DFT results

According to r2SCAN, Sc₂Zr₂Tl₂C₃ in R-3m, no. 166 (no spin) has an average volume per atom of 17 Å³/atom.
According to r2SCAN, CsY₂InSe₄ in Pm, no. 6 has an average volume per atom of 32 Å³/atom.
At the r2SCAN+rVV10 level, NaSb₂Te₂ in R-3m, no. 166 shows an average volume per atom of 31 Å³/atom.
According to HSE06, LaTaO4 in P2/c has an average volume per atom of 14 Å³/atom. Experimentally, LaTaO4 (Cmc21) has a volume of 13.72 Å³/atom (diffraction).
According to r2SCAN, In₂P₃N₇ in Cmc2₁, no. 36 has an average volume per atom of 13 Å³/atom.
At the r2SCAN+U level, La2MoO6 in I41/acd shows an average volume per atom of 15 Å³/atom. Experimentally, La2MoO6 (I-42m) has a volume of 14.85 Å³/atom (diffraction).
According to r2SCAN, BaPd2Cd2 in I4/mmm has an average volume per atom of 24 Å³/atom.
According to r2SCAN, LaB₂C₂ in P4/mbm, no. 127 has an average volume per atom of 12 Å³/atom. In experiments on LaB2C2 (P4/mbm), the volume is 11.55 Å³/atom (diffraction).